Computed values

| compound | symmetry | case | functional | remark | result | experimental value |
|---|---|---|---|---|---|---|
| Sc$_3$BN$_4$ | C2/m | - | PET-OMat-S (machine-learned potential) | - | cell volume per atom 10 A^3/atom | - |
| Ba2RuTaO6 | P4/mmm | +3.6% biaxial strain in the (001) plane | DFT-PBEsol | - | unit-cell edge length a 4.201 Å; c 7.915 Å; density 7.760 g/cm³; average nearest-neighbour interatomic distance 2.180 Å; d$_{min}$(O–first shell) 1.934 Å; longest O–X distance (X = first-shell neighbor) 2.100 Å | - |
| WTiAl$_{10}$ | P312 | - | DFT-PBEsol | - | formation energy per atom -0.2 eV per atom | - |
| BiSbTe$_2$ | P3m1 | -1.2% [1-100] uniaxial strain | DFT (LDA) | - | strain energy per atom 0.664 meV atom⁻¹; uniaxial stress (tension positive) -0.545 GPa | - |
| Ta$_3$Si$_5$ | Pmmm | - | PET-OMat-S (machine-learned potential) | - | B$_0$ 165 GPa | - |
| ordered Cd$_{0.2}$Zn$_{0.8}$S | I-4m2 | +1% biaxial strain parallel to (110) | DFT-PBE | - | perpendicular strain ε$_⊥$ along the (110) normal -1.230 % | - |
| anatase HfO2 | I41/amd | - | DFT-PBEsol | - | static relative permittivity 13 | HfO2 (phase not stated): static permittivity = 25 (gate dielectric) |
| Sr$_3$HfNb$_2$O$_9$ | P4/mmm | - | LAK | doubtful: it includes the strain energy of another functional's geometry | formation energy per atom -3.3 eV per atom | - |
| Cs$_2$S$_3$ | Cmc2$_1$ | - | HSE06@PBE | - | calculated smallest valence-to-conduction band gap at the same k-point 2.453 eV | - |
| NiMn | R-3m | - | DFT-PBEsol | doubtful | density 9.166 g/cm³; average nearest-neighbour interatomic distance 2.423 Å; unit-cell edge length a 2.423 Å; c 12.15 Å; Mn-site bond length averaged over the 12 nearest neighbours 2.442 Å | - |
| ZrTe$_5$ | - | sheet, in-plane strain: +2.4%, biaxial | DFT-PBEsol | doubtful | E$_{vac}$ − E$_F$ 4.6 eV | - |
| NbN | I4$_1$md | - | DFT-PBE | - | calculated band gap 0.3 eV | NbN (phase not stated): band gap = 0 eV (a metal, no gap) |
| CaCr$_4$S$_8$ | R-3m | antiferromagnetic order between adjacent (10-10) planes | DFT-r2SCAN | - | near-Fermi-level density of states (DOS, window half-width ≈ 0.4 eV) 0.403 states/eV per atom; largest atomic spin magnetic moment 2.655 Bohr magnetons | - |
| PbZnSSe | R3m | - | DFT-PBE | doubtful: it includes the strain energy of another functional's geometry | formation energy per atom -0.5 eV per atom | - |
| LaSc$_2$RuO$_6$ | R3 | - | HSE06+D3(BJ)-ATM | - | largest atomic spin magnetic moment 0.653 Bohr magnetons | - |
| NaH | Fm-3m | +2% biaxial strain in the (001) plane | DFT (LDA) | - | wavenumber of the lowest-lying optical phonon at the Brillouin zone centre (negative if imaginary) 489.9 1/cm; average ε$_∞$ 3.337 | - |
| Sr$_2$NbTiO$_6$ | P4/mmm | under 3 GPa pressure | DFT-r2SCAN | - | near-Fermi-level density of states (DOS, window half-width ≈ 0.2 eV) 0.208 states/eV per atom | - |
| Co$_2$Si | P6$_3$/mmc | under 6 GPa pressure | DFT-PBEsol | - | calculated band gap 0.0 eV | Co2Si (Pnma) at ambient pressure: band gap = 0 eV (metallic, no gap) |
| Sn2SSe | Pmn21 | +3% biaxial strain in the (010) plane | DFT (LDA) | - | calculated band gap 0.8 eV | - |
| ordered Mg$_{0.5}$Zn$_{0.5}$O | Cmmm | relaxed from Cmmm structure 1 | HSE06@PBE | - | calculated smallest valence-to-conduction band gap at the same k-point 3.891 eV | Mg0.5Zn0.5O (alloy, P63mc): band gap = 4.5 eV (film) |
| PbSi$_3$C$_2$Ge$_2$ | Amm2 | - | PET-OMat-S (machine-learned potential) | - | formation energy per atom 0.5 eV per atom | - |
| IrPt$_3$Ni$_4$Si$_8$ | Pm | - | SCAN | - | near-Fermi-level density of states (DOS, window half-width ≈ 0.4 eV) 0.255 states/eV per atom | - |
| ordered In$_{0.25}$Ga$_{0.75}$Sb | Pmm2 | in the unit cell of InAl$_3$Sb$_4$ | rSCAN | - | calculated band gap 0.0 eV | unstrained In0.25Ga0.75Sb (alloy, F-43m): band gap = 0.5 eV (polycrystal, 300 K, electrical and optical) |
| beta-Sn | - | - | DFT-PBE | without LO-TO splitting | highest Γ-point phonon frequency 121 1/cm | highest zone-centre phonon = 125.1 cm⁻¹ (beta-Sn, body-centred tetragonal, 300 K, Raman scattering) |